hybrid DFT (HSE06) predicts that Vac_{Si} (q = 0) (5-fold site) in La2Ni4GeSi3 (P-4m2) (30-site supercell, all Δμ = 0 relative to the elemental phases) (remark: doubtful: it includes the strain energy of another functional's geometry) has a defect formation energy of 2.47 eV.
HISS gives an isolated sheet of In6Ga2TeSe7 (remark: doubtful) an electron affinity of 3.90 eV.
DFT (PBEsol) gives RbK2TiCl6 (rubidium potassium titanium chloride) (R-3) a total magnetic moment per atom of 0.10 μ_B/atom.
DFT (PBEsol) predicts that the (001) surface of Au3Sn2Ge2 (C2/m) (6.2 Å film) has a surface energy σ of 0.63 J/m².
r²SCAN+D3(BJ) predicts that an isolated sheet of Hf2S3Se (Pm) (number of layers: 4) has an energy of cleavage of 0.35 J/m².
TM gives the Bi2Te2Se (010) surface (P21/m) (t_film = 4.3 Å) a calculated VBM–CBM gap of 0.83 eV. When bulk Bi2Te2Se (kawazulite, rhombohedral tetradymite-type, R-3m) is measured, the band gap is 0.3 eV (single crystal, 295 K, infrared reflectance with Kramers-Kronig analysis).
r²SCAN+D3(BJ) gives Br_{S} (site 4 of 6) in ZrSnS3Se (Cm) (16.7% Br-doped) an a-axis length of 25.10 Å, a b of 3.733 Å, a c of 6.603 Å, an average distance from the impurity site to the 3 nearest atoms of 2.891 Å and a volume change per atom of 4.040 %.
hybrid DFT (HSE06) predicts that the (110) surface of AgCu9 (Pmmm) (8.3 Å film) (remark: doubtful) has a N(E) within ~0.2 eV of E_F of 0.292 states/eV per atom.
DFT (r2SCAN) gives the Y-Cu-Al compound Y2CuAl3 (Cm) a separation of the closest pair of atoms of 2.528 Å.
SOGGA gives Vac_{Fe} (q = 0) (site 2 of 4) in Fe13Si3 (iron silicide) (Pm-3m) (supercell of 32 atoms) a N(E) within ~0.4 eV of E_F of 0.964 states/eV per atom, a spin polarization P close to the Fermi level of 0.89 %, a net spin magnetisation per cell of 47.16 Bohr magnetons and a largest atomic spin magnetic moment of 2.359 Bohr magnetons.
HSE06+D3 predicts that an isolated sheet of Pb2CdI6 (lead cadmium iodide) (P-31m) (1 monolayer) has a calculated E_g (direct) of 3.550 eV.
hybrid DFT (HSE06) predicts that the (11-20) surface of CrTiHfN3 (P3m1) (9.2 Å film) (remark: not the ground state; doubtful: the cells may be in different spin or electronic states, so their differences needn't come from the stated change) has a WF of 3.07 eV.
SevenNet-0 (machine-learned potential) gives W2MoCrN4 (tungsten molybdenum chromium nitride) (P-6m2) a min. optical phonon freq. at Γ (imag. as negative) of -44.06 cm-1.
DFT (PBEsol) gives Ca3MgCuSe5 (Imm2) a cell volume per atom of 22.7 Å³/atom.
DFT (PBEsol) gives Ti_{Sc} in Ba3Sc2ZrO9 (barium scandium zirconium oxide) (P-3m1) (sublattice concentration 1/4) a substitution energy E_sub of -1.96 eV.
DFT (r2SCAN) gives TiVO3 (titanium vanadium oxide) (R32) (remark: not the ground state) a N(E) within ~0.4 eV of E_F of 0.259 states/eV per atom, a spin polarization P close to the Fermi level of -29.29 % and a largest atomic spin magnetic moment of 1.802 Bohr magnetons.
DFT (r2SCAN) gives Cu_{i} (q = 0) in GaAl3B2P6 (C2) (36-site supercell, all Δμ = 0 relative to the elemental phases) (remark: doubtful) a defect formation energy of 2.22 eV.
DFT (r2SCAN) gives KAlS2 (potassium aluminum sulfide) (C2/c) a conduction-band effective mass of 0.35 m_e.
hybrid DFT (HSE06) gives TaNiTe2 (tantalum nickel telluride) (Pmna) a N(E) within ~0.4 eV of E_F of 0.331 states/eV per atom.
r²SCAN+rVV10+SOC predicts that Pb_{Ti} (next to 3 C and 1 N) in Ti8C3N2 (C2/m) (sublattice concentration 1/16) has a N(E) within ~0.4 eV of E_F of 0.513 states/eV per atom.
DFT (r2SCAN) predicts that Ge_{Si} (q = 0) (site 2 of 5) in GeSi5 (P63mc) (48-atom host supercell, Ge-rich regime) (remark: doubtful) has a defect formation energy of 0.06 eV.
DFT (r2SCAN) gives Vac_{Sc} (q = 0) (next to 5 Ga and 2 Ge) in Sc4Ga3Ge (scandium gallium germanide) (Pmm2) (supercell of 32 atoms) a N(E) within ~0.4 eV of E_F of 0.656 states/eV per atom.
DFT (PBEsol) predicts that Cu_{Pd} in PdFeTe2 (palladium iron telluride) (P-3m1) (sublattice concentration 1/9) (remark: doubtful) has a substitution energy E_sub of 0.50 eV.
DFT (r2SCAN) gives Vac_{Mg} (q = 0) in MgY3Ir2RhZn2 (Amm2) (supercell of 36 atoms) an avg. 1NN radial relaxation around the defect (+ outward, − inward) of -0.032 Å and a displacement d_max of the most displaced host atom of 0.148 Å.
HSE12 predicts that the (11-20) surface of Cr2GaC (chromium gallium carbide) (R-3m) (t_film = 4.3 Å) (remark: doubtful) has a WF of 4.41 eV.
DFT (PBEsol) gives Pb substituting for Cu (6-fold site) in CaCu4P2 (R-3m) (1 in 16) a N(E) within ~0.4 eV of E_F of 0.203 states/eV per atom.
v2-sregTM gives Ti8In2C3N3 (P-3m1) a N(E) within ~0.4 eV of E_F of 0.342 states/eV per atom.
DFT (r2SCAN) gives Cl substituting for O (2-fold site) in Rb3NaW2O8 (P-3m1) (1 in 24) a calculated max. energy gap near E_F of 2.881 eV and a calculated HOMO-LUMO gap of 1.652 eV.
hybrid DFT (HSE06) predicts that a neutral B interstitial in Au5InGe (P4/mmm) (28-atom cell) has a N(E) within ~0.4 eV of E_F of 0.266 states/eV per atom.
DFT (r2SCAN) predicts that the (110) surface of Ru-Rh-Pt-Al compound RuRhPt2Al4 (P4mm) (t_film = 4.3 Å) (remark: doubtful) has a N(E) within ~0.2 eV of E_F of 0.557 states/eV per atom.
DFT (r2SCAN) gives Ga_{Al} (q = 0) (site 2 of 2) in GaAl2N3 (gallium aluminum nitride) (C2/m) (48-site supercell, all Δμ = 0 relative to the elemental phases) (remark: doubtful: the cell isn't fully relaxed) a defect formation energy of 2.62 eV.
DFT-LDA predicts that the (110) surface of KNa2P (potassium sodium phosphide) (Fm-3m) (t_film = 10.1 Å) (remark: doubtful: it includes the strain energy of another functional's geometry) has a surface energy σ of 0.56 J/m².